Q: What does HSE06 give for K5LiSbAs (R3m)?
A: The calculated minimum direct energy gap is 1.133 eV.

Q: What does HSE06 give for SnMoS4 (I4_1md) (remark: doubtful)?
A: The calculated minimum direct energy gap is 0.647 eV.

Q: What does r2SCAN give for K2CdSn (Cmcm)?
A: The calculated minimum direct energy gap is 0.475 eV.

Task: estimate the HSE12s result for Pb3Cl2Br4 (P-3m1) (lattice parameters set to Sn3Cl2Br4 values).
Answer: calculated minimum direct energy gap 3.512 eV and median of the optical transition energies 6.497 eV

Task: estimate the vdW-DF2 result for CaBi2TiO6 (R3).
Answer: calculated minimum direct energy gap 3.067 eV

Q: What does r2SCAN give for BaCa2Sc4O9 (R-3m)?
A: The calculated minimum direct energy gap is 2.986 eV.

Task: estimate the HSE12 result for Cs2NaLi2Br5 (P1) (-3% uniaxial strain along [100]).
Answer: calculated minimum direct energy gap 5.865 eV

Task: estimate the GW (G₀W₀@HSE06) result for IrAlF6 (R-3).
Answer: calculated minimum direct energy gap 7.027 eV

Q: What does GLLB-SC give for ZrPt2S6 (C2/m) (uniaxially strained by -0.5% along [010])?
A: The calculated minimum direct energy gap is 2.027 eV.

When Ar (Fm-3m) is measured, the band gap is 14.2 eV (fcc).
Q: What does LDA give for fcc Ar (Fm-3m)?
A: The calculated minimum direct energy gap is 8.103 eV.

Task: estimate the evGW0@r2SCAN result for InSiO3 (P-31m).
Answer: calculated minimum direct energy gap 4.544 eV

Q: What does HSE06 give for Rb2Na2Pb4SbAs3 (Cm) (+2% biaxial strain in (001), no Poisson relaxation)?
A: The calculated minimum direct energy gap is 0.897 eV, the harmonic average of the effective mass of holes over crystal directions is 0.396 m₀, the strain energy Es is 4.038 meV per atom and the avg. in-plane stress (+ = tension) is 0.911 GPa.

Q: What does PBEsol give for Ga4Al2AsSb5 (C2) (+0.5% biaxial strain in the (001) plane)?
A: The calculated minimum direct energy gap is 0.371 eV.

Q: What does HSE06 give for Mg2LuBiO6 (R3)?
A: The calculated minimum direct energy gap is 3.575 eV.

Task: estimate the HSE06 result for MgAgInTe3 (Cm).
Answer: calculated minimum direct energy gap 1.216 eV

Task: estimate the evGW@r2SCAN result for Cs3NbO8 (I-42m) (lattice parameters set to Rb3NbO8 values).
Answer: calculated minimum direct energy gap 6.899 eV

Q: What does GW (G₀W₀@r2SCAN) give for NbVO5 (P4/nmm) (uniaxial ε_[001] = +2%, ε⊥ = 0)?
A: The calculated minimum direct energy gap is 3.257 eV.

Task: estimate the HSE06+D3 result for C2H6Cl2SSe (P2_1).
Answer: calculated minimum direct energy gap 4.015 eV

Task: estimate the B3LYP result for Ruddlesden-Popper Ba2SnO4 (I4/mmm) (at 3 GPa).
Answer: calculated minimum direct energy gap 5.323 eV and median of the optical transition energies 10.82 eV

Q: What does PBEsol give for Na2LiCoH6 (Fm-3m)?
A: The calculated minimum direct energy gap is 1.804 eV.

Task: estimate the HSE06+D3 result for dimorphite (tetraarsenic trisulfide) (+1% biaxial strain in (001), no Poisson relaxation).
Answer: calculated minimum direct energy gap 3.012 eV, strain energy Es 0.149 meV per atom and avg. in-plane stress (+ = tension) 0.123 GPa

Measurements on unstrained Mg3N2 (Ia-3) find a band gap of 2.8 eV.
Task: estimate the r2SCANh result for Mg3N2 (P-3m1) (+3% biaxial strain in the (11-20) plane, other dimensions held).
Answer: calculated minimum direct energy gap 2.571 eV

Task: estimate the HISS result for C10H6As4Te4 (Fmmm).
Answer: calculated minimum direct energy gap 1.036 eV

Task: estimate the GW (G₀W₀@PBE) result for MgPbSSe (P-6m2) (+1.6% biaxial strain in the (0001) plane, other dimensions held).
Answer: calculated minimum direct energy gap 1.293 eV

Q: What does HSE06 give for ordered Cd0.25Hg0.75S (P-43m) (+3% biaxial strain in (110), no Poisson relaxation)?
A: The calculated minimum direct energy gap is 0.627 eV.

In experiments on HgSe (F-43m), the band gap is 0.0 eV (zero-gap material).
Q: What does r2SCAN+D3(BJ) give for HgSe (mercuric selenide) (Pnma)?
A: The calculated minimum direct energy gap is 1.656 eV.

Task: estimate the HISS result for PbGe3Se2Te2 (Fmm2).
Answer: calculated minimum direct energy gap 0.735 eV and harmonic average of the effective mass of holes over crystal directions 0.141 m₀

Q: What does GW (G₀W₀@r2SCAN) give for LaInWO6 (P312)?
A: The calculated minimum direct energy gap is 4.423 eV.

Q: What does HSE06 give for NiPbH6 (R-3m) (ε_biax = -2.4% in the (10-10) plane)?
A: The calculated minimum direct energy gap is 3.114 eV, the strain energy Es is 3.478 meV per atom and the avg. in-plane stress (+ = tension) is -2.319 GPa.

Task: estimate the HSEsol result for YScAl4N6 (Pm) (uniaxially strained by +1.2% along [001]).
Answer: calculated minimum direct energy gap 2.397 eV

Task: estimate the DD-r2SCANH result for C7H6ClN3O4S2 (P1) (+1.5% biaxial strain in the (001) plane, other dimensions held).
Answer: calculated minimum direct energy gap 6.327 eV

Task: estimate the HSE12s result for Ca4Sb2S (I-42d) (ε_biax = +0.5% in the (001) plane).
Answer: calculated minimum direct energy gap 1.742 eV